{"compound": "TlHgCl3(100)", "space_group": "Pnma, orthorhombic", "system": "9.1 Å thick", "measured": "bulk TlHgCl3 (Pnma): band gap 2.74 eV (single crystal, 292 K, optical absorption edge)", "method": "GGA-PBEsol", "calculated VBM–CBM gap [eV]": 2.73}
{"compound": "Ti4WRu3(110)", "space_group": "P4/mmm, tetragonal", "system": "10.8 Å thick", "method": "PET-MAD-S 1.6 (machine-learned potential)", "surface formation energy [J/m²]": 2.83}
{"compound": "Mg2YAu2", "space_group": "I4/mmm, tetragonal", "system": "Ga dopant on an Au site, 1 of 10 replaced", "method": "MS0", "electronic DOS in a window of about ±0.4 eV centered on the Fermi energy [states/eV per atom]": 0.485}
{"compound": "Ba2IrNiZn6(10-10)", "space_group": "R-3m, rhombohedral", "system": "7.6 Å thick", "method": "r2SCAN+rVV10", "surface formation energy [J/m²]": 1.13}
{"compound": "LaY3Te4O4", "space_group": "C2, monoclinic", "method": "r2SCAN+rVV10", "calculated VBM–CBM gap [eV]": 0.00}
{"compound": "Mg2MnI6", "space_group": "P-31m, trigonal", "method": "GGA-PBEsol", "total magnetic moment per atom [μB/atom]": 0.56}
{"compound": "Mg2Pt6B", "space_group": "Fm-3m, cubic", "system": "neutral vacant Mg site, periodic cell with 36 atoms", "method": "r²SCAN", "mean radial shift ⟨Δr⟩ of the defect's first neighbours (negative if inward) [Å]": -0.014, "largest host-atom relaxation distance [Å]": 0.034}
{"compound": "Bi4Sb2SeTe8", "space_group": "Cm", "system": "sheet, 1 layer", "method": "SevenNet-0+D3(BJ) (machine-learned potential)", "formation energy per atom [eV per atom]": -0.15}
{"compound": "MgSn2O5", "space_group": "Cmc21, orthorhombic", "method": "SevenNet-l3i5+D3(BJ) (machine-learned potential)", "shear modulus (VRH average) [GPa]": 57.25, "polycrystalline Young's modulus (Hill) [GPa]": 150.4, "ν (Hill average)": 0.314}
{"compound": "YNi12", "space_group": "I4/mmm", "system": "neutral O interstitial, 26-atom cell", "method": "r²SCAN", "electronic DOS in a window of about ±0.4 eV centered on the Fermi energy [states/eV per atom]": 1.053, "spin polarization around the Fermi energy [%]": -68.85, "highest spin magnetic moment among all atomic sites [Bohr magnetons]": 0.756}
{"compound": "K2CuIrH6(11-20)", "space_group": "P-3m1, trigonal", "system": "11.3 Å thick", "method": "HSE", "calculated VBM–CBM gap [eV]": 2.70}
{"compound": "Ni3GaTe2", "system": "Sn dopant on a Ga site in a sheet, 11.1% Sn doping", "method": "HSE", "electronic DOS in a window of about ±0.4 eV centered on the Fermi energy [states/eV per atom]": 0.419}
{"compound": "ordered In0.375Al0.625P", "space_group": "R3m, rhombohedral", "system": "Sb dopant on a P site (site 1 of 8), 1 of 24 replaced", "method": "LDA", "remark": "doubtful: it includes the strain energy of another functional's geometry", "substitution energy E_sub [eV]": 1.19}
{"compound": "Hg2Zn2Se3Te", "space_group": "P-4m2, tetragonal", "system": "neutral Zn-on-Se antisite (next to 4 Zn), periodic cell with 32 atoms", "method": "r²SCAN", "mean radial shift ⟨Δr⟩ of the defect's first neighbours (negative if inward) [Å]": 0.064, "largest host-atom relaxation distance [Å]": 0.118}
{"compound": "ZnO", "space_group": "R3m", "system": "(11-20) surface, 9.7 Å film", "measured": "bulk ZnO (wurtzite, P63mc): band gap 3.4 eV (300 K)", "method": "LDA", "calculated Eg (direct) [eV]": 1.426}
{"compound": "PdAu2Zn6(100)", "space_group": "C2/m, monoclinic", "system": "16.7 Å thick", "method": "PET-MAD-S 1.6 (machine-learned potential)", "surface formation energy [J/m²]": 1.16}
{"compound": "AlGaPAs", "space_group": "I-4m2, tetragonal", "method": "HSE", "electronic DOS in a window of about ±0.4 eV centered on the Fermi energy [states/eV per atom]": 0.338}
{"compound": "CrTaC2", "space_group": "P4/mmm", "method": "r2SCAN+SOC", "total magnetic moment per atom [μB/atom]": 0.61}
{"compound": "BeCN2", "system": "thin film exposing the (100) face, thickness t ≈ 9 Å (ordered-cell indices), Ge substitution at the outermost C sites", "method": "sX-LDA", "calculated Eg (direct) [eV]": 1.339}
{"compound": "Pd5AgAu2", "space_group": "Cmmm", "method": "EAM (force field)", "cell volume per atom [Å³ per atom]": 15.5}
{"compound": "AlB2-type zirconium boride", "system": "Al dopant on a B site, 1 of 16 replaced", "method": "MS1", "electronic DOS in a window of about ±0.4 eV centered on the Fermi energy [states/eV per atom]": 0.110}
{"compound": "CaScAsO", "space_group": "Pmma, orthorhombic", "system": "neutral As-on-Sc antisite, periodic cell with 32 atoms", "method": "HSE", "calculated max. energy gap near EF [eV]": 1.059, "calculated ε(lowest unoccupied) − ε(highest occupied) [eV]": 1.059}
{"compound": "ErSeI", "space_group": "Pmmn, orthorhombic", "system": "2D sheet, thickness 1 layer", "method": "rVV10", "remark": "not the ground state", "total magnetic moment per atom [μB/atom]": 0.99}
{"compound": "Mn2Ga5", "space_group": "P4/mbm, tetragonal", "method": "r²SCAN", "formation energy per atom [eV per atom]": -0.16}
{"compound": "Sb4As2S3Se6", "space_group": "P-1, triclinic", "method": "HSE06+D3(BJ)", "absorption edge at α = 10 μm⁻¹ [eV]": 1.448, "optical reflectivity at a wavelength of 589 nm [%]": 52.90, "refractive index at a wavelength of 589 nm": 5.324, "extinction coefficient at 589 nm": 2.286, "refractive index at a wavelength of 193 nm": 0.979, "extinction coefficient at 193 nm": 1.776}
{"compound": "CmPd3", "space_group": "Pm-3m", "system": "neutral Pd-on-Cm antisite, 32-atom cell, Cm-rich", "method": "GGA-PBEsol", "formation energy [eV]": 5.03}
{"compound": "Ca4Zn2Cd2As3P", "space_group": "Pm, monoclinic", "method": "MACE-MPA-0 (machine-learned potential)", "transverse sound velocity vt of the polycrystalline aggregate [km/s]": 2.139, "Debye characteristic temperature from elastic data [K]": 245.2}
{"compound": "body-centered tetragonal elemental tin(101)", "space_group": "I4/mmm, tetragonal", "system": "15.4 Å thick", "measured": "Sn (γ): work function 4.38 eV (outgassed surface, photoelectric threshold)", "method": "MVS", "vacuum work function [eV]": 4.13}
{"compound": "Ca3Pd2Sn3(010)", "space_group": "C2/m, monoclinic", "system": "9.2 Å thick", "method": "HSE12s", "remark": "doubtful: the cells may differ in a second way, such as a distortion that only some of them made, so their differences needn't come from the stated change", "vacuum work function [eV]": 3.07}
{"compound": "Bi2As2Se4TeS", "space_group": "P2/m, monoclinic", "method": "LDA", "calculated VBM–CBM gap [eV]": 0.16}
{"compound": "Sn3Si4", "space_group": "C2/m", "system": "neutral Sn vacancy (site 3 of 3), 42-atom cell, Sn-rich", "method": "r²SCAN", "formation energy [eV]": 3.66}
{"compound": "MgZrAl", "space_group": "P-62m, hexagonal", "method": "HSE", "electronic DOS in a window of about ±0.4 eV centered on the Fermi energy [states/eV per atom]": 0.433}